At the GGA-PBEsol level, Fe₅Pt₃ in I4̄m2 (at a pressure of 3 GPa) shows a change in volume of -1.493 %.
According to r²SCAN, Ni₃Pd₆Sn₂Bi in P3m1 has a density of states within about 0.4 eV of the Fermi level of 0.629 states/eV per atom.
According to SevenNet-l3i5 (machine-learned potential), Sr2CuWO6 in C2/m has a shear modulus (Hill average) of 38.43 GPa, a Young's modulus (Hill average) of 102.0 GPa, a Poisson's ratio (Hill average) of 0.326, a longitudinal speed of sound in a polycrystal of 4.787 km/s, a transverse speed of sound in a polycrystal of 2.430 km/s and an elastic Debye temperature of 342.8 K. As measured, Sr2CuWO6 (I4/m) has a Debye temperature of 361 K (polycrystal, calorimetric, T^3 term of the heat capacity below 10 K).
According to r²SCAN, Ga2Al4P3As3 in Pm (-1% biaxial strain in the (001) plane) has a mean electron mass of 0.34 m_e.
At the r2SCAN+D3(BJ) level, ordered Mo₀.₂₅W₀.₇₅S₂ in Imm2 (uniaxial strain ∥ [100]: -1.5%) shows a longest distance from W to its first shell of neighbours of 2.410 Å and a mean transverse strain of 0.279 %.
According to GGA-PBEsol, NiAgIr₃ in Cm (at the lattice parameters of NiAgCu₃) has a density of states within about 0.2 eV of the Fermi level of 1.005 states/eV per atom.
At the SevenNet-l3i5 (machine-learned potential) level, GdPd2In3 in P6/mmm shows an elastic constant C44 of 27.30 GPa, a Poisson's ratio (Hill average) of 0.364, a longitudinal speed of sound in a polycrystal of 3.804 km/s, a transverse speed of sound in a polycrystal of 1.758 km/s and an elastic Debye temperature of 211.2 K.
According to HSE06, Nb₃Cr₂Mo₃ in Immm has a volume of 15.3 Å³/atom.
At the PET-OMat-S (machine-learned potential) level, Ca₃Ag₂Ga in P4/mmm shows an elastic constant C44 of 23.99 GPa and a Poisson's ratio (Hill average) of 0.271.
At the GGA-PBEsol level, Cs₂AuBi in Cmcm shows a volume of 42.3 Å³/atom.
According to r²SCAN, ordered TiNiGe₀.₂₅Si₀.₇₅ in Pm (remark: doubtful: it includes the strain energy of another functional's geometry) has an energy of formation of -0.82 eV/atom.
At the r2SCAN+D3(BJ) level, Te2O3F2 in P-1 shows a longest distance from Te to its first shell of neighbours of 2.438 Å.
According to r²SCAN, Y₂CuZn₄Ga₃ in P4̄m2 (+1% biaxial strain parallel to (100)) has a density of states within about 0.2 eV of the Fermi level of 0.321 states/eV per atom, an energy relative to the unstrained cell of 2.030 meV/atom and a mean in-plane stress, positive in tension of 1.768 GPa.
At the PET-OMat-S (machine-learned potential) level, NiAuAgSn₂ in P3m1 shows a bulk modulus of 84 GPa.
At the HSE06 level, silver aluminum selenide (AgAlSe₂) in Ibam (remark: doubtful: it relaxed to a cell whose proportions differ from the given one's by over 8%) shows a volume of 27.1 Å³/atom. Experimentally, AgAlSe2 (I-42d) has a volume of 23.83 Å³/atom (diffraction).
According to rev-vdW-DF2, PtTa₂S₄Se₂ in C2/m has a density of states within about 0.2 eV of the Fermi level of 0.154 states/eV per atom.